Simulation summary

## cryolite-type Na₃CrF₆
r²SCAN+U results
volume: 12.1 Å³/atom
expt.: volume = 12.39 Å³/atom (diffraction)

## Ru₅ZnSi₄ in R-3m
DFT (r2SCAN) results
shear modulus: 118 GPa
Young's modulus: 307 GPa

## ordered MnSb₀.₇₅As₀.₂₅ in P-6m2
DFT (r2SCAN) results
shear modulus: 33 GPa
Young's modulus: 81 GPa

## Rb₂AlH₅ in Pnma, reaction: release_H2
the RPA on a reaction (on r²SCAN's orbitals) results
energy to give off H2 by the RPA: 0.96 eV per molecule